First-principles data

filled skutterudite BaCo4Sb12 by r²SCAN → net magnetization 0.060 T, spin polarization of the density of states at the Fermi level 100 %
Sc12Fe6Ga (Im-3) by r²SCAN → net magnetization 0.26 T, spin polarization of the density of states at the Fermi level -21 %
Ba4AsP2 (I-42d) by r2SCAN+rVV10 → net magnetization 0.035 T, spin polarization of the density of states at the Fermi level -48 %
Y6In2O (Fm-3m) by r²SCAN → net magnetization 0.18 T, spin polarization of the density of states at the Fermi level 62 %
VMnNi4 (C2/m) by r²SCAN → net magnetization 0.44 T, spin polarization of the density of states at the Fermi level -13 %
GdScSi (I4/mmm) by r²SCAN → net magnetization 1.35 T, spin polarization of the density of states at the Fermi level 59 %
Ba6Sn2NS (Fm-3m) by r2SCAN+rVV10 → net magnetization 0.007 T, spin polarization of the density of states at the Fermi level -25 %
Ni4PtIn (F-43m) by r²SCAN → net magnetization 0.27 T, spin polarization of the density of states at the Fermi level -48 %
CaCu3Ir4O12 (Im-3) by r²SCAN → net magnetization 0.052 T, spin polarization of the density of states at the Fermi level -74 %
MgZnCoF6 (P-31c) by r2SCAN+U → net magnetization 0.35 T
Na2Cd2F7 (Cmmm) by r²SCAN → net magnetization 0.074 T, spin polarization of the density of states at the Fermi level -100 %
MnCo3 (Pm-3m) by r²SCAN → net magnetization 2.24 T, spin polarization of the density of states at the Fermi level -61 %; vs experiment: Co0.75Mn0.25 (alloy, Fm-3m): saturation moment per atom 0.5 μB (magnetisation)
PuPt2 (Fd-3m) by r²SCAN → net magnetization 1.06 T, spin polarization of the density of states at the Fermi level 52 %
Ba2ZnOsO6 (Fm-3m) by r²SCAN → net magnetization 0.18 T, spin polarization of the density of states at the Fermi level 100 %
La2Ni15Ag2 (R-3m) by r²SCAN → net magnetization 0.31 T, spin polarization of the density of states at the Fermi level -70 %
Zr2Co3Ga5 (Ibam) by r²SCAN → net magnetization 0.16 T, spin polarization of the density of states at the Fermi level 51 %